First-principles data

Ba2PbSnO6 (P4/mmm); DFT (PBEsol) (remark: doubtful); density of states within about 0.2 eV of the Fermi level 0.055 states/eV per atom
HfZr3Ti2N6 (Amm2), +1.5% biaxial strain in the (001) plane; DFT (PBE); density of states within about 0.4 eV of the Fermi level 0.390 states/eV per atom; energy relative to the unstrained cell 8.647 meV/atom; mean in-plane stress, positive in tension 8.225 GPa
AlCu (Pmmn), +2.4% biaxial strain in the (010) plane; EAM (force field) (remark: doubtful: it relaxed to a cell whose proportions differ from the given one's by over 8%); volume 14.7 Å³/atom; vs measured: unstrained AlCu (C2/m): volume 14.03 Å³/atom (diffraction)
HgAsNI2 (Amm2); rev-vdW-DF2; density 5.566 g/cm³; mean distance to the nearest neighbour 2.307 Å; lattice constant a 4.026 Å; lattice constant c 7.269 Å; mean distance from the As site to its first shell of neighbours 1.650 Å
CdTaVO6 (P-1), P-1 order with 67% unlike pairs; DFT (PBEsol); density 6.465 g/cm³; mean distance to the nearest neighbour 1.838 Å; lattice constant a 5.174 Å; lattice constant b 6.876 Å; lattice constant c 7.330 Å
CSi3 (P3m1); Tersoff (force field) (remark: without LO-TO splitting); highest zone-center phonon frequency 858 cm-1
layered perovskite Sr2Nb2O7 (Cmc2_1); DFT (PBEsol); hole mass (harmonic mean over directions) 1.851 m_e
Fe3CoMnNi (P4mm), on the lattice of Fe3CoPdNi; DFT (PBEsol); density of states within about 0.2 eV of the Fermi level 1.244 states/eV per atom; spin polarisation near the Fermi level -3.10 %; largest spin moment on one atom 2.710 μB